Task: estimate the LC-ωPBE result for Rb(H2SeO3)(HSeO3) (space group P212121) (on the r2SCAN structure).
Answer: theoretical energy band gap 11.16 eV
Experimentally, it has an optical gap of 4.84 eV (single crystal, 293 K, optical absorption edge).

Q: What does HSE06 hybrid DFT give for triclinic Tl4Nb2S11 (space group P-1, triclinic) (using the r2SCAN-rVV10 relaxed structure)?
A: The theoretical energy band gap is 1.83 eV.

Q: What does r2SCANh give for NdScO3 (space group Pnma) (on the r2SCAN structure) (remark: 4f levels left out)?
A: The theoretical energy band gap is 5.86 eV.
When NdScO3 (Pnma) is measured, the band gap is 5.52 eV (film, ellipsometry).

Task: estimate the evGW0 result for monoclinic Rb5Li6B11O22 (space group C2, monoclinic) (r²SCAN-relaxed geometry).
Answer: theoretical energy band gap 8.10 eV

Task: estimate the G0W0@HSE06 result for orthorhombic In4Te3 (space group Pnnm, orthorhombic) (using the r2SCAN-rVV10 relaxed structure).
Answer: theoretical energy band gap 0.66 eV
In experiments on it, the band gap is 0.48 eV (In4Se3 type, orthorhombic, direct).

Task: estimate the r2SCAN0 result for Ba3Zr2S7 (space group P42/mnm) (on the r2SCAN+rVV10 structure).
Answer: theoretical energy band gap 2.48 eV
When Ba3Zr2S7 (P42/mnm) is measured, the band gap is 1.28 eV (single crystal, 295 K, photoluminescence peak).

Task: estimate the PBE0 result for NaCl-type SnTe.
Answer: theoretical energy band gap 0.73 eV
As measured, it has a band gap of 0.2 eV.

Q: What does B3LYP give for beta-Ag2MoO4 (r²SCAN-relaxed geometry)?
A: The theoretical energy band gap is 3.95 eV.
In the lab, it shows an optical gap of 3.38 eV (the highest of five samples, the lowest being 3.30 eV, at an unstated temperature, by diffuse reflectance, on a powder).

Task: estimate the r2SCAN with spin-orbit coupling result for rhombohedral B4C (r²SCAN-relaxed geometry).
Answer: theoretical energy band gap 1.79 eV
In experiments on it, the band gap is 2.09 eV (boron carbide, exact stoichiometry not stated; later revised value).

Task: estimate the r2SCAN0 result for tetragonal Eu2ZnGe2OS6 (space group P-42_1m, tetragonal).
Answer: theoretical energy band gap 3.08 eV
Experiment gives Eu2ZnGe2OS6 (P-421m) a band gap of 2.35 eV (powder, diffuse reflectance).

Task: estimate the PBE+D3 result for orthorhombic CsPbBr3 (space group Pnma).
Answer: theoretical energy band gap 2.06 eV

Task: estimate the B3LYP result for monoclinic Y2Mo4O15 (space group P2_1/c, monoclinic).
Answer: theoretical energy band gap 5.17 eV
In experiments on it, the optical gap is 3.5 eV (roughly, from a Tauc plot for an indirect gap, at an unstated temperature, by diffuse reflectance, on a powder).

Q: What does r2SCANh give for orthorhombic Sm4GaSbS9 (space group Aea2, orthorhombic) (remark: 4f levels left out)?
A: The theoretical energy band gap is 3.15 eV.
Measurements on it find a band gap of 2.23 eV (orthorhombic).

Q: What does revPBE give for alpha-CuSCN?
A: The theoretical energy band gap is 2.33 eV.
Experiment gives CuSCN (β, R3m) an optical gap of 3.6 eV (p-type, absorption edge at 345 nm, diffuse reflectance).

Task: estimate the revPBE result for monoclinic TaCl4 (space group C2/m, monoclinic).
Answer: theoretical energy band gap 1.32 eV

Q: What does HSE06+D3 give for PbFCl-type SrClF?
A: The theoretical energy band gap is 7.29 eV.

Q: What does DD-r2SCANH with spin-orbit coupling give for Ruddlesden-Popper Ba2ZrS4 (using the r2SCAN-rVV10 relaxed structure)?
A: The theoretical energy band gap is 1.73 eV.

Task: estimate the HSE06 hybrid DFT result for antifluorite Na2Se (space group Fm-3m, cubic).
Answer: theoretical energy band gap 2.95 eV

Task: estimate the HSE06 hybrid DFT result for orthorhombic Cs2MgGe3Se8 (space group P2_12_12_1, orthorhombic).
Answer: theoretical energy band gap 2.64 eV
As measured, it has a band gap of 2.04 eV (orthorhombic).

Task: estimate the B3LYP result for chalcopyrite AgAlSe2 (r²SCAN-relaxed geometry).
Answer: theoretical energy band gap 2.62 eV
Experiment gives it a band gap of 2.55 eV.

Q: What does vdW-DF3-opt2 give for delafossite LaCuO2?
A: The theoretical energy band gap is 2.52 eV.

Q: What does r2SCANh give for antifluorite Mg2Ge (space group Fm-3m, cubic) (r²SCAN-relaxed geometry)?
A: The theoretical energy band gap is 0.77 eV.
Experimentally, it has a band gap of 0.54 eV (antifluorite, 298 K).

Q: What does B3LYP give for monoclinic NaCeP2Se6 (space group P2_1/c, monoclinic) (using the r2SCAN-rVV10 relaxed structure)?
A: The theoretical energy band gap is 3.27 eV.

Q: What does r2SCANh give for perovskite GdMnO3?
A: The theoretical energy band gap is 1.35 eV.
Experimentally, it has an optical gap of 1.2 eV (roughly, taken as an indirect gap, at an unstated temperature, from a Tauc plot of absorption, on a sol-gel sample).